First-principles data

Zr4S2Se5Te in P3m1, under biaxial strain of +0.75% in the (0001) plane; r2SCAN+D3(BJ); lattice parameter a 3.804 Å; c lattice constant 24.62 Å; crystal density 5.120 g/cm³; average nearest-neighbor distance ⟨dNN⟩ 2.670 Å; shortest Se nearest-neighbour distance 2.664 Å; maximum distance from Se to its first-shell neighbors 2.710 Å
PbVS3 in Cmc21, spins ferromagnetic; PBEsol; lattice parameter a 6.410 Å; lattice parameter b 12.41 Å; c lattice constant 5.661 Å; crystal density 5.227 g/cm³; average nearest-neighbor distance ⟨dNN⟩ 2.350 Å
SrP3 in C2/m, at 1 GPa; r²SCAN; lattice parameter a 9.158 Å; lattice parameter b 7.296 Å; c lattice constant 5.697 Å; crystal density 3.431 g/cm³; average nearest-neighbor distance ⟨dNN⟩ 2.393 Å; shortest Sr nearest-neighbour distance 3.025 Å; vs experiment: SrP3 (C2/m): a = 9.199 Å (quoted crystal data, on the paper's own axes)
HgZn3S3Te in R3m; r²SCAN; lattice parameter a 3.981 Å; c lattice constant 40.30 Å; crystal density 5.589 g/cm³; average nearest-neighbor distance ⟨dNN⟩ 2.411 Å